Computed values

Q: What does r²SCAN+U, with HSE06's ε∞ give for monoclinic CuCo2SiO5 (C2/m, monoclinic)?
A: The static dielectric constant ε0 is 8.

Task: estimate the r²SCAN result for orthorhombic lithium metathiogermanate (Li2GeS3) (Cmc2_1, orthorhombic).
Answer: shear modulus μ 18 GPa and elastic modulus (E) 46 GPa

Task: estimate the r²SCAN, for the best-conducting or the mean polarisation result for tetragonal TmMgSn (I4/mmm, tetragonal) (remark: above a zero of ε1 at 1.48 eV that is too damped to count).
Answer: lowest plasmon energy (best-conducting or mean polarization) 13.85 eV

Q: What does r²SCAN+rVV10 give for hexagonal Pr4Pt3Te (P6_3/mmc, hexagonal)?
A: The bulk elastic modulus is 79 GPa.

Q: What does r²SCAN give for orthorhombic Ti3CuO (Cmcm, orthorhombic)?
A: The r2SCAN resistivity of a square wire of width 8 nm at 300 K, including any spin-orbit correction is 53.2 uOhm cm, the Drude relaxation time at 300 K (r2SCAN, with any spin-orbit correction) is 6.7 fs, the Ziman resistivity ρe-ph at T = 77 K (r²SCAN plus SOC correction, if any) is 13.38 uOhm cm, the unscreened plasma frequency (r2SCAN, spin-orbit corrected where applicable) is 2.86 eV, the relative increase in electron-phonon resistivity with temperature at 300 K in r²SCAN (spin-orbit correction included, if any) is 0.373 % per K and the resistivity anisotropy ρ_max/ρ_min is 4.68.

Task: estimate the linear response in r²SCAN result for trigonal YZr2N3 (P-3m1, trigonal) (spin-orbit: if heavy).
Answer: λ 0.62

Q: What does derived from AMSET without the carriers' screening of phonons (r²SCAN's bands fitted to HSE06's, with spin-orbit coupling), and from the phonons' Boltzmann equation (r²SCAN) give for Li2MgGeO4 (Pmn21)?
A: The figure of merit zT at 900 K and optimal hole doping, with κl scaled from its 300 K value is 0.0196.

Task: estimate the r²SCAN+rVV10 result for trigonal YCu2ScTe4 (P3m1, trigonal) (temperature: 300).
Answer: largest eigenvalue of κ_lat (r2SCAN, phonon BTE, T = 300 K) 3.78 W/m·K, κL (avg., isotopically pure, 300 K, r2SCAN-BTE) 3.42 W/m·K, four-phonon scattering fraction for heat-carrying modes at 300 K from the Boltzmann transport equation with r2SCAN 13.0 %, phonon mean free path at 50% cumulative lattice thermal conductivity at 300 K (BTE, r2SCAN) 49.6 nm, κL along a at 300 K (BTE, r2SCAN) 3.78 W/m·K and κph(300 K) parallel to b from the Peierls–Boltzmann equation at the r²SCAN level 3.78 W/m·K

Q: What does r²SCAN give for orthorhombic strontium metavanadate (SrV2O6) (Pbcn, orthorhombic) (no spin)?
A: The atomic volume is 13 Å³/atom.
Experimentally, SrV2O6 (Pnma) has a volume of 12.49 Å³/atom (diffraction).

Task: estimate the Boltzmann equation in PET-MAD, on a structure that the potential relaxed and DFT didn't result for rhombohedral Sn2Te3 (R-3m, rhombohedral) (temperature: 300) (remark: without scattering by electrons; metallic, and in good metals electrons carry most of the heat; the lattice part leaves out scattering by electrons, so may be too high).
Answer: average lattice thermal conductivity at 300 K from the Boltzmann transport equation with a machine-learned potential 2.88 W/m·K, lattice contribution to the thermal conductivity at 300 K, maximum over all directions (Boltzmann transport, machine-learnt potential) 3.99 W/m·K, smallest principal value of the MLIP-based BTE lattice thermal conductivity tensor at 300 K 0.65 W/m·K, lattice thermal conductivity anisotropy ratio κ_max/κ_min at 300 K (BTE, machine-learned potential) 6.14, average lattice thermal conductivity without isotope scattering at 300 K from the Boltzmann transport equation with a machine-learned interatomic potential 2.92 W/m·K and a-axis lattice thermal conductivity at 300 K (BTE, machine-learned potential) 3.99 W/m·K

Q: What does HSE06 give for CuAlSeS (I212121)?
A: The calculated Eg is 2.7 eV.

Task: estimate the AMSET without the carriers' screening of phonons (r²SCAN's bands fitted to HSE06's, with spin-orbit coupling) result for orthorhombic Zn2GaO2N (Cmc2_1, orthorhombic) (temperature: 600, bands: hse06, carriers: electrons, doping: 19).
Answer: electron mobility at 600 K (AMSET) 71 cm²/Vs, AMSET electron mobility along the second-best axis at 600 K 71 cm²/Vs, polar optical phonon (POP) fraction of intrinsic electron scattering at 600 K 92 %, electron POP scattering rate at 600 K (undoped crystal) 91.5 per ps, electron mobility at n = 10¹⁹ cm⁻³ and 600 K (AMSET) 48 cm²/Vs and electron conductivity σn at 600 K (10¹⁹ electrons/cm³, AMSET) 76 S/cm

Q: What does r²SCAN give for perovskite praseodymium gallate?
A: The mass per unit volume is 7.34 g/cc and the formation energy ΔEcp relative to the most competing phases is -11 meV per atom.
In experiments on PrGaO3 (Pnma), the density is 7.399 g/cm³ (perovskite, from unit-cell volume).

Q: What does HSE06 give for Sr3UO6 (P21/c)?
A: The calculated smallest direct gap is 4.17 eV.

Task: estimate the r²SCAN+rVV10 result for rhombohedral YbPSe3 (R-3, rhombohedral).
Answer: bulk elastic modulus 25 GPa

Q: What does r²SCAN+rVV10 give for trigonal Li2In2Sn (P-3m1, trigonal)?
A: The a-axis plasma frequency is 6.70 eV, the plasma frequency ωp along b is 6.70 eV, the ωp (E ∥ c) is 6.38 eV and the free-carrier plasma frequency along the direction where it is highest is 6.70 eV.